Simulation summary

At the HSE06 level, a sheet of magnesia shows an E_vac − E_VBM of 6.36 eV.
According to MACE-MPA-0 (machine-learned potential), Ni₄Bi₃Sb (P-6m2, hexagonal) has a B_0 of 92 GPa.
According to PBEsol, NiCdTi₂O₆ (R3, rhombohedral) (fixed NiZnTi₂O₆ cell) has an average nearest-neighbor distance of 1.899 Å and an average Cd-site bond length (6 nearest neighbors) of 2.248 Å.
At the r²SCAN+rVV10 level, 3R-niobium disulphide shows an electronic density of states near the Fermi level (within about 0.2 eV) of 0.871 states/eV per atom and an average electron speed at the Fermi level of 2.296 10⁵ m/s.
At the LDA level, TiGeSi (F222) (remark: doubtful: it includes the strain energy of another functional's geometry) shows an E_form of -0.57 eV atom⁻¹.
According to PBEsol, rock-salt rubidium hydride (Fm-3m, cubic) (+1.5% biaxial strain parallel to (001)) has a lowest optical-branch frequency at the BZ center (negative for an imaginary mode) of 394.8 cm^-1.
According to PBE, rhombohedral BTO (-1.2% [1-100] uniaxial strain) has a lattice parameter a of 5.710 Å, a unit-cell edge length c of 7.103 Å, a ρ of 5.734 g/cm³, an average nearest-neighbor distance of 2.056 Å, a min. O–1NN distance of 1.855 Å and a largest O–ligand distance in the first coordination shell of 1.924 Å. Measurements on unstrained BaTiO3 (R3m) find a = 5.655, c = 6.955 Å (diffraction). Measurements on unstrained BaTiO3 (phase II) find a density of 6.02 g/cm³ (calculated density, as from X-ray cell).
At the PBE+rVV10L level, tellurium-I (P = 1.5 GPa) shows a calculated energy gap of 0.00 eV. As measured, Te (P3121) at ambient pressure has a band gap of 0.33 eV (298 K).
According to LDA, Li₂TiWF₁₂ (R-3m, rhombohedral) (-1.5% biaxial strain parallel to (0001)) has a calculated minimum vertical band gap of 2.278 eV.
According to vdW-DF-C09, ruthenium(VIII) oxide (C2/c, monoclinic) (P = 8 GPa) has an atomic volume of 11.5 Å³ per atom.
At the WC level, InGa4P5 (Imm2) (+4.5% uniaxial strain along [100]) shows a hole eff. mass (directional harmonic avg.) of 0.163 m₀.
According to r²SCAN, ordered Cd₀.₅Zn₀.₅O (P-4m2, tetragonal) (+0.5% biaxial strain parallel to (100)) has an atomic volume of 13.9 Å³ per atom.
At the PET-OMat-S (machine-learned potential) level, ordered KTa₀.₅Nb₀.₅O₃ (P4/mmm, tetragonal) (uniaxial ε_[100] = +4.5%, ε_⊥ = 0) shows a lowest optical-branch frequency at the BZ center (negative for an imaginary mode) of -359.8 cm^-1.
According to MACE-MPA-0 (machine-learned potential), CdMn₃Te₄ (P-3m1, trigonal) (P = 3 GPa) has an atomic volume of 23.7 Å³ per atom.
According to AM05, MoSiC₂ (P-4m2, tetragonal) (+2% biaxial strain parallel to (001)) has an electronic density of states near the Fermi level (within about 0.2 eV) of 0.651 states/eV per atom, an average electron speed at the Fermi level of 3.995 10⁵ m/s and an avg. in-plane stress (+ = tension) of 5.423 GPa.
According to PBEsol, Hf₂VN₃ (Immm, orthorhombic) (magnetic moments reversed on every other (110) plane) has an atomic volume of 10.6 Å³ per atom.
At the PBEsol level, FeMg₃S₈ (R-3, rhombohedral) (-4.5% biaxial strain parallel to (11-20)) (remark: doubtful: the gap is so narrow that the bands may be crossed or inverted) shows a calculated energy gap of 0.11 eV.
At the PBEsol level, AuAgHg₂ (Pmm2, orthorhombic) (-2.25% biaxial strain parallel to (001)) shows an atomic volume of 18.6 Å³ per atom.
At the r²SCAN level, MgZn₂Se₃ (Imm2, orthorhombic) (+3% [001] uniaxial strain) shows a hole eff. mass (directional harmonic avg.) of 0.372 m₀, a ΔE vs. the undeformed cell of 2.894 meV/atom and a uniaxial stress (+ tensile, − compressive) of 1.399 GPa.
According to PBEsol, HfW3S4O4 (Cmmm) (remark: doubtful: it includes the strain energy of another functional's geometry) has an E_form of -1.41 eV atom⁻¹.
At the PBEsol level, AlGaB2P4 (P-42m) shows a lowest optical-branch frequency at the BZ center (negative for an imaginary mode) of 146.2 cm^-1.
According to WC, Co₃N₄ (Fd-3m, cubic) (remark: doubtful: it includes the strain energy of another functional's geometry) has an E_form of 0.29 eV atom⁻¹.
At the vdW-DF-cx level, a sheet of SnNiBr₄ (fixed CoNiBr₄ cell) shows a net magnetization of 0.32 μB per atom.
At the PBE+SOC level, TiPdSi (F-43m, cubic) shows a modulus of rigidity (Hill average) of 56.62 GPa, a polycrystalline Young's modulus (Hill) of 150.3 GPa, an elastic stiffness c11 of 190.5 GPa, an elastic stiffness c12 of 122.8 GPa and an elastic stiffness c44 of 79.87 GPa.